In experiments on unstrained CdGa2Se4 (I-4), the electron mass is 0.14 m_e (single crystal, 13 K, analysis of measured exciton spectra). With r2SCAN, we obtain for defect chalcopyrite CdGa2Se4 in I-4 (+4.5% biaxial strain in the (001) plane, other dimensions held) a mean electron effective mass of 0.16 m_e.
With LDA, we obtain for magnesium cadmium zinc oxide (MgCd<sub>2</sub>ZnO<sub>4</sub>) in P3m1, no. 156 (biaxially strained by -1.5% in the (11-20) plane) (remark: doubtful: the gap is so narrow that the bands may be inverted) a mean electron effective mass of 0.10 m_e.
Calculations on BaSnP<sub>2</sub>O<sub>8</sub> in C2/m, no. 12 (uniaxial [010] strain of -3%) with vdW-DF-C09 yield a mean electron effective mass of 0.69 m_e.
Calculations on CaMg<sub>2</sub>AsBi in P3m1, no. 156 with PBEsol+D3(BJ) yield a mean electron effective mass of 0.07 m_e.
With PBE, we obtain for lead hafnium titanium oxide (Pb<sub>3</sub>HfTi<sub>2</sub>O<sub>9</sub>) in Cm, no. 8 a mean electron effective mass of 0.88 m_e.
With PBE, we obtain for ordered In<sub>1.5</sub>Al<sub>0.5</sub>O<sub>3</sub> in R3, no. 146 a mean electron effective mass of 0.22 m_e.
Calculations on hafnium zirconium titanium oxide (HfZrTi<sub>2</sub>O<sub>8</sub>) in Pmmm, no. 47 (biaxially strained by -2% in the (001) plane) with r2SCAN (remark: doubtful) yield a mean electron effective mass of 1.05 m_e.
With PBE, we obtain for lanthanum bismuth aluminum oxide (LaBiAl<sub>2</sub>O<sub>6</sub>) in Imm2, no. 44 a mean electron effective mass of 0.37 m_e.
With PBE, we obtain for W<sub>2</sub>TeO<sub>9</sub> in Cmmm, no. 65 (remark: doubtful) a mean electron effective mass of 0.27 m_e.
With r2SCAN, we obtain for zinc tin oxide (ZnSnO<sub>3</sub>) in R32, no. 155 (pressure: 5 GPa) a mean electron effective mass of 0.23 m_e.
Calculations on lanthanum yttrium scandium oxide (LaYSc<sub>2</sub>O<sub>6</sub>) in Cm, no. 8 (uniaxial [100] strain of +1.5%) with LDA yield a mean electron effective mass of 1.38 m_e.
Calculations on KTlTeCl<sub>6</sub> in P4<sub>2</sub>/mmc, no. 131 with LDA yield a mean electron effective mass of 0.42 m_e.
With PBE+D3(BJ), we obtain for In4Te2SeS in P3m1 (-3% biaxial strain in the (0001) plane) a mean electron effective mass of 0.09 m_e.
With RPBE+D3, we obtain for a sheet of silver bismuth chloride (AgBiCl<sub>4</sub>) a mean electron effective mass of 0.57 m_e.
When SiO2 (amorphous) is measured, the electron mass is 0.5 m_e (film, tunnelling effective mass, thermally grown thin oxide, Fowler-Nordheim tunnelling). With PBE+D3(BJ), we obtain for SiO<sub>2</sub> in P6<sub>2</sub>22, no. 180 (under biaxial strain of +1.5% in the (10-10) plane, other dimensions fixed) a mean electron effective mass of 0.52 m_e.
With PBE, we obtain for CuGaPCl in I2<sub>1</sub>2<sub>1</sub>2<sub>1</sub>, no. 24 (biaxially strained by -1.5% in the (001) plane) a mean electron effective mass of 0.17 m_e.
With PBE, we obtain for HfSiC<sub>2</sub> in P6<sub>3</sub>mc, no. 186 (biaxially strained by +0.8% in the (0001) plane) a mean electron effective mass of 0.54 m_e.
Calculations on gallium scandium oxide (GaSc<sub>3</sub>O<sub>6</sub>) in R3, no. 146 (biaxially strained by +2% in the (0001) plane) with PBEsol yield a mean electron effective mass of 1.86 m_e.
Calculations on tin fluoride (SnF<sub>4</sub>) in I4/mmm, no. 139 (biaxially strained by -1.6% in the (001) plane) with r²SCAN+D3(BJ) yield a mean electron effective mass of 0.55 m_e.
Calculations on HfSn3O8 in Pmmm with r2SCAN yield a mean electron effective mass of 0.22 m_e.
With optB88-vdW, we obtain for sodium yttrium gold chloride (Na<sub>2</sub>YAuCl<sub>6</sub>) in Fm-3m, no. 225 (pressure: 6 GPa) a mean electron effective mass of 0.43 m_e.
With PBE, we obtain for scandium aluminum oxide (ScAlO<sub>3</sub>) in Cm, no. 8 (uniaxial [001] strain of -1.2%) a mean electron effective mass of 0.82 m_e.
With PBEsol, we obtain for ordered Sn<sub>0.5</sub>Si<sub>0.5</sub>C in P3m1, no. 156 (biaxially strained by +2.4% in the (0001) plane) a mean electron effective mass of 0.37 m_e.
With r2SCAN, we obtain for rhombohedral KNbO<sub>3</sub> in R3m, no. 160 (+1% strain along the [11-20] axis, no transverse cell relaxation) a mean electron effective mass of 0.90 m_e.